First-principles data

Calculations on niobium molybdenum oxide (NbMoO4) in Cmmm, orthorhombic with r²SCAN+U+rVV10 yield an average volume per atom of 11.9 Å3/atom.
Measurements on YbB12 (Fm-3m) find a volume of 7.98 Å³/atom (120 K, diffraction). Calculations on ytterbium boride (YbB12) in Fm-3m, cubic with r²SCAN+rVV10 yield an average volume per atom of 8.0 Å3/atom.
With r²SCAN+rVV10, we obtain for Cu2ZnGeTeSe3 in P1, triclinic an average volume per atom of 22.8 Å3/atom.
In experiments on TiSe2 (P-3m1), the volume is 21.60 Å³/atom (diffraction). With r²SCAN+rVV10, we obtain for titanium selenide (TiSe2) in R-3m, rhombohedral (spin-unpolarized) an average volume per atom of 22.7 Å3/atom.